Simulation summary

Q: What does PBE give for lanthanum sesquicarbide in I4̄3d, No. 220 (biaxial ε∥ = -1.6%, (001) plane)?
A: The mass per unit volume is 6.206 g cm⁻³, the mean nearest-neighbour distance is 1.862 Å, the d_min(La–first shell) is 2.664 Å, the maximum first-shell bond length around lanthanum is 3.034 Å and the out-of-plane strain ε⊥ for the (001) orientation is 1.054 %.
Measurements on unstrained La2C3 (I-43d) find a density of 6.079 g/cm³ (X-ray density).

Q: What does PBE give for Na₂CoPb₂ in I4₁/amd, No. 141?
A: The magnetization M is 0.00 μB per atom.

Q: What does revTPSS give for Ag₃Cd in P6₃/mmc, No. 194 (+1.5% strain applied along the [0001] axis)?
A: The density of states within about 0.2 eV of the Fermi energy is 0.230 states/eV per atom.

Q: What does PBE+D3(BJ) give for HfNCl in R-3m (+2.4% biaxial strain in the (0001) plane, other dimensions held) (remark: without LO-TO splitting)?
A: The top zone-centre optical mode is 621 cm-1.
Measurements on unstrained HfNCl (R-3m) find a highest zone-centre phonon of 633 cm⁻¹ (Raman spectroscopy).

Task: estimate the r²SCAN result for a 2D sheet of ordered Ti₀.₅Hf₀.₅SSe.
Answer: calculated band gap 0.25 eV

Task: estimate the PBE+U result for MgCrBO₄ in Ccc2, No. 37.
Answer: magnetization M 0.00 μB per atom

Task: estimate the PBEsol result for MnFePtNi5 in P4/mmm (-1.5% biaxial strain in the (100) plane).
Answer: density of states within about 0.2 eV of the Fermi energy 0.825 states/eV per atom, electron spin polarization in an energy window around EF -25.43 %, maximum local spin moment 3.140 μ_B, energy difference ΔE with respect to the unstrained lattice 5.095 meV/atom and mean in-plane normal stress in the tension-positive convention -4.581 GPa

Q: What does revPBE give for ordered In₀.₅Ga₀.₂₅Al₀.₂₅Sb in Cm, No. 8 (remark: doubtful: it includes the strain energy of another functional's geometry)?
A: The formation energy per atom is -0.13 eV atom⁻¹.

Q: What does HSEsol give for a sheet of CdI2?
A: The E_vac − E_CBM is 3.56 eV.

Task: estimate the PET-MAD-S 1.6 (machine-learned potential) result for InGaO₃ in P6₃/mmc, No. 194 ((0001) in-plane biaxial strain of +1.6%, no out-of-plane cell relaxation).
Answer: energy difference ΔE with respect to the unstrained lattice 7.806 meV/atom and mean in-plane normal stress in the tension-positive convention 6.536 GPa

Q: What does PBE give for ilmenite cadmium metastannate?
A: The mean atomic volume is 13.8 A^3/atom.

Task: estimate the r²SCAN result for Pt₃NiGe₂Si₂ in Pm, No. 6 (remark: doubtful: it includes the strain energy of another functional's geometry).
Answer: formation energy per atom -0.53 eV atom⁻¹

Q: What does PBEsol give for ordered Hf₀.₂₅Zr₀.₅Ti₀.₂₅O₂ in I4̄, No. 82 (-1% strain applied along the [110] axis)?
A: The energy difference ΔE with respect to the unstrained lattice is -0.130 meV/atom and the uniaxial normal stress (compression negative) is 0.280 GPa.

Q: What does PET-MAD-S 1.6 (machine-learned potential) give for NaYIr5Cu5 in Cmm2?
A: The formation energy per atom is -0.05 eV atom⁻¹.

Q: What does r²SCAN give for ordered In₀.₂₅Sc₀.₅Al₀.₂₅N in P4̄m2, No. 115 (biaxial ε∥ = -0.75%, (001) plane) (remark: doubtful)?
A: The orientationally averaged effective hole mass (harmonic average) is 1.063 m_e.

Q: What does PBEsol give for InAg3O2 in R-3m (remark: doubtful: it relaxed to a cell whose proportions differ from the given one's by over 8%)?
A: The calculated band gap is 0.00 eV.